Computed values

CaLaPtSi (Pm) by HSE06 → calculated Eg 0.00 eV
CrB-type GaSc by HSE06 → calculated Eg 0.00 eV
BaCaSb (P4/nmm), (100) surface, 9.9 Å film by HSE06 → calculated Eg 0.00 eV
monoclinic Ca8Sr4Ba(100) slab (C2/m), film 18.9 angstroms in thickness by r2SCAN → calculated Eg 0.00 eV
rhombohedral ordered Cd0.8Zn0.2O (R3m) by HSE06 → calculated Eg 1.07 eV; vs expt.: Cd0.8Zn0.2O (alloy, Fm-3m): optical gap 2.52 eV (film, Optical gap)
tetragonal In4ZnPd(101) slab (P4/mmm), film 14.8 angstroms in thickness by r2SCAN+SOC → calculated Eg 0.00 eV
rhombohedral CdRbK3P2 (R3m) by PBEsol → calculated Eg 0.80 eV
orthorhombic Bi2Pb2RbCs (Imm2) by r2SCAN → calculated Eg 0.46 eV